First-principles data

Formula	Space group	System	Theory	Remark	Result	experiment
In4Ga2Se5S	P3m1, trigonal	at 4 GPa	HSE06+D3	-	calculated smallest direct gap 1.341 eV; reciprocal of the direction-averaged inverse hole effective mass 0.258 m₀	-
IrPt5	C2/m, monoclinic	at 16 GPa	DFT (PBEsol)	-	DOS within ~0.2 eV of EF 1.448 states/eV per atom	-
K2Mg2SbBi	I-4m2, tetragonal	-	HSE06 hybrid DFT	-	calculated bandgap energy 1.40 eV	-
Ba2Ca4Si3GeO14	Pm	-	DFT-LDA	-	calculated bandgap energy 3.71 eV	-
Sb2AsTe	C2/m	-	r²SCAN-L	-	DOS within ~0.4 eV of EF 0.579 states/eV per atom	-
ScTaCo4Ga2	P-6m2, hexagonal	-	DFT (PBEsol)	-	calculated bandgap energy 0.00 eV	-
Ga5Al3TeSe7	P3m1	at 1.5 GPa	r²SCAN+D3(BJ)	-	mean atomic volume 24.2 Å^3/atom	-
CS14	R-3m, rhombohedral	at 4 GPa	HSE06+D3	-	mean atomic volume 21.4 Å^3/atom	CS14 (R-3m) at ambient pressure: volume 25.30 Å³/atom (diffraction)
A15 V3Pd	Pm-3n	+1.5% uniaxial strain along [111]	WC	-	calculated bandgap energy 0.00 eV	unstrained V3Pd (A15, Pm-3n): band gap 0 eV (a metal, no gap)
KSrGeO3F	P-6m2	-	r2SCAN meta-GGA	-	mean atomic volume 19.2 Å^3/atom	-
La3FeO6	Cmc21, orthorhombic	spins alternating (001) planes	LAK	-	net magnetic moment μ 0.00 μB/atom	-
MgZnIn2	R-3m, rhombohedral	-	r2SCAN meta-GGA	doubtful	mean Fermi speed 12.08 10⁵ m/s	-
Sn3O4	P21/c	-1.5% uniaxial strain along [001]	r²SCAN+rVV10	-	calculated bandgap energy 2.08 eV	Sn3O4 (P21/c): band gap 2.61 eV (nanostructure, diffuse reflectance)
BaSb7O9	P4/mmm, tetragonal	-	DFT (PBEsol)	-	calculated bandgap energy 0.00 eV	-
InGa3S4	R3m, rhombohedral	-	rev-vdW-DF2	-	E_f -0.68 eV per atom	-
Co3Pt2Cu2	C2/m, monoclinic	-	HSE03	-	DOS within ~0.2 eV of EF 0.353 states/eV per atom; spin polarisation near the Fermi level -39.08 %; largest atomic spin magnetic moment 2.213 μB	-
B4SbAsP2	Pm	+3% shear strain between [010] and [001]	HSE06 hybrid DFT	-	calculated bandgap energy 0.92 eV	-
ZrPtAl	P-62m	-	HSE06 hybrid DFT	-	E_f -1.22 eV per atom	-
HfTi3Si2C6	P3m1, trigonal	+2.4% uniaxial strain along [11-20]	WC	-	calculated smallest direct gap 0.804 eV	-
CaAg6Ge2	P4/mmm, tetragonal	+2% biaxial strain in the (001) plane	PET-OMat-S (machine-learned potential)	-	energy relative to the unstrained structure 1.825 meV per atom; average in-plane stress (tensile positive) 0.668 GPa	-
Sc2NiVO6	R3, rhombohedral	-	MACE-MPA-0 (machine-learned potential)	-	lowest optical-branch frequency at the BZ center (negative for an imaginary mode) 114.3 1/cm	-
SnSeO	P31, trigonal	+1% biaxial strain in the (0001) plane	DFT (PBEsol)	-	electron band mass 0.24 m₀	-
HoOF	R-3m	-	HSE06 hybrid DFT	-	calculated bandgap energy 6.26 eV	-
TaW2Cu	Fm-3m	-	RPA@PBEsol	doubtful: it includes the strain energy of another functional's geometry	E_f 0.45 eV per atom	-
V2Pd3	I4/mmm, tetragonal	+3% uniaxial strain along [110]	PET-MAD-S 1.6 (machine-learned potential)	-	mean atomic volume 14.3 Å^3/atom	-
C2N4O4Te3	C2/c, monoclinic	-	r²SCAN+D3(BJ)	-	calculated smallest direct gap 0.764 eV	-
Pd5Ag2S	I4mm	-	DFT (PBEsol)	-	lowest optical-branch frequency at the BZ center (negative for an imaginary mode) 58.20 1/cm	-
GeSb2Se2Te2	R-3m, rhombohedral	at 1 GPa	DFT (PBEsol)	-	mean atomic volume 25.6 Å^3/atom	-
PtAl2	I4/mmm, tetragonal	-	MACE-MPA-0 (machine-learned potential)	-	mean atomic volume 15.3 Å^3/atom	PtAl2 (Fm-3m): volume 17.20 Å³/atom (diffraction)
Cu2PdAuSn2	P4/nmm, tetragonal	-	PET-OMat-S (machine-learned potential)	-	mean atomic volume 17.9 Å^3/atom	-
AgHf2N3	P-3m1	-	PET-OMAD-S+D3(BJ) (machine-learned potential)	doubtful: the cell is unstable against strain in DFT	c11 348.9 GPa; c12 157.6 GPa; c13 110.2 GPa; c33 227.8 GPa; c44 -63.05 GPa	-
rock-salt HgSe	Fm-3m	at 1.5 GPa	mBEEF	-	calculated bandgap energy 0.00 eV	HgSe (F-43m) at ambient pressure: band gap 0.0 eV (zero-gap material)